formula	symmetry	system	experimental value	method	remark	theoretical band gap [eV]
AlAsBiGa	I212121, orthorhombic	-	-	DFT (r2SCAN)	-	0.3
AlGa3InN8Y3	Pm, monoclinic	-	-	hybrid DFT (HSE06)	-	2.2
Cu3InO6Sc2	C2/m, monoclinic	-	-	hybrid DFT (HSE06)	-	3.2
GeS	-	isolated sheet	-	hybrid DFT (HSE06)	-	2.4
SnGe2SeTe2	P3m1	-	-	LDA+SOC	-	0.4
MgZn2-type Al2Hf	-	(10-10) surface plane, 13.5 Å film	-	DFT (r2SCAN)	-	0.0
LaRhSi3	I4mm	(100) surface, 4.3 Å film	bulk LaRhSi3 (I4mm): band gap = 0 eV (a metal, no gap)	DFT (PBEsol)	-	0.0
LiMnAsO4	Pnma	-	-	hybrid DFT (HSE06)	not the ground state	3.0